First-principles data

When SrNi2As2 [I4/mmm] is calculated with AM05 (remark: doubtful: it relaxed to a cell whose proportions differ from the given one's by over 8%), the calculated E_g is 0.0 eV. As measured, SrNi2As2 (I4/mmm) has a band gap of 0 eV (a metal, no gap).